DFT results

antifluorite dipotassium oxide by DFT (PBE) → V/N 22.7 A^3/atom [measured: volume 22.22 Å³/atom (diffraction)]
tetragonal ordered In0.5Al0.5Sb (P-4m2), -2.25% biaxial strain in the (001) plane by DFT (PBEsol) → calculated smallest direct gap 0.538 eV
tetragonal ordered Nb0.5Ta0.5Al (I4/mmm) by PET-OMAD-S (machine-learned potential) → formation enthalpy -0.25 eV/atom
hexagonal YAuO2 (P6_3/mmc) by DFT (PBEsol) → G_Hill 27.78 GPa, polycrystalline Young's modulus (Hill) 77.64 GPa, elastic modulus C11 177.1 GPa, elastic modulus C12 67.86 GPa, elastic modulus C13 100.6 GPa
tetragonal HfTi2N3 (I4/mmm) by DFT (PBEsol) → V/N 10.1 A^3/atom
cubic Nb3Sb (Pm-3n), at 6 GPa by revPBE (remark: doubtful) → average DOS within approximately ±0.2 eV of the Fermi level 0.459 states/eV per atom
defect chalcopyrite zinc aluminum selenide by PET-OMAD-S (machine-learned potential) → elastic modulus C44 37.47 GPa, largest normal-mode wavenumber at the simulation cell's Brillouin-zone center 374.2 1/cm, Poisson's ratio νH in the Hill approximation 0.233, longitudinal wave velocity of the polycrystalline aggregate 4.185 km/s, isotropic aggregate VS 2.469 km/s, Debye temperature from elastic constants 284.2 K
Ti2CSn MAX phase (P6_3/mmc) by DFT (PBEsol) → phonon-limited basal-plane resistivity at room temperature 10.94 micro-ohm cm, electron-phonon coupling constant λ 0.245, mean free path le of conduction electrons at room temperature 10.64 nm
orthorhombic Ta2MoCN2 (Amm2) by DFT (PBEsol) → ρ 12.33 g/cc, avg. NN distance rNN 2.052 Å, cell parameter a 2.875 Å, lattice parameter b 9.088 Å, c lattice constant 5.132 Å, ⟨d⟩ from the Mo site to its 3 NNs 2.002 Å
trigonal CdZn2Se2Te (P3m1) by DFT (PBEsol) → cell parameter a 4.192 Å, c lattice constant 10.29 Å, ρ 5.604 g/cc, avg. NN distance rNN 2.493 Å
W3Nb (Pm-3m) by PET-MAD-S 1.6 (machine-learned potential) → V/N 16.7 A^3/atom
cubic ScCuSn (F-43m) by DFT (LDA) → lowest ω_opt(Γ) (< 0 if imaginary) 194.7 1/cm
geikielite (magnesium metatitanate) (R-3) by DFT (LDA) → V/N 9.9 A^3/atom [measured: volume 10.25 Å³/atom (diffraction)]
cubic boron arsenide (F-43m), -2.4% biaxial strain in the (001) plane by DFT (LDA) → me* 0.29 m_e
scheelite-type lead(II) molybdate by HSE06@PBE → calculated smallest direct gap 3.971 eV
D022 TaAl3 (I4/mmm), -1.2% biaxial strain in the (110) plane by PET-OMAD-S (machine-learned potential) (remark: without LO-TO splitting) → top zone-centre optical mode 369 1/cm
zinc-blende cadmium sulphide (F-43m) by DFT (PBEsol) → V/N 24.8 A^3/atom [measured: volume 24.81 Å³/atom (diffraction)]
tetragonal NiAgIr2 (P4/mmm) by DFT (r2SCAN) → V/N 14.0 A^3/atom
Ga2PSb (P3m1) by DFT (PBEsol) → average DOS within approximately ±0.2 eV of the Fermi level 0.057 states/eV per atom, G_Hill 36.49 GPa, polycrystalline Young's modulus (Hill) 91.76 GPa, elastic modulus C11 113.8 GPa, elastic modulus C12 41.41 GPa, elastic modulus C13 28.16 GPa
monoclinic BaSrNBr (P2/m) by DFT (PBEsol) → average distance from Sr to its 3 nearest neighbors 2.671 Å, average distance from Ba to its 3 nearest neighbors 2.717 Å
zinc-blende boron phosphide (F-43m), +0.75% uniaxial strain along [111] by DFT (r2SCAN) → calculated smallest direct gap 3.517 eV [measured: BP (F-43m): smallest direct gap 4.25 eV (film, photo- and electroreflectance)]
L10 NiCu (P4/mmm) by DFT (PBEsol) → bulk resistivity at room temperature 4.1 micro-ohm cm
Be (P63/mmc) by AM05 → calculated electronic band gap 0.00 eV [measured: band gap 0 eV (a metal, no gap)]
rhombohedral Y2B (R-3m), on the lattice of Y2C by DFT (r2SCAN) → average DOS within approximately ±0.2 eV of the Fermi level 1.607 states/eV per atom, mean Fermi speed 1.943 10⁵ m/s, direction-averaged Drude plasma frequency 3.150 eV, Drude plasma frequency for light polarized in the basal plane 3.505 eV, ρ0λ within the basal plane 9.343 10⁻¹⁶ Ω m²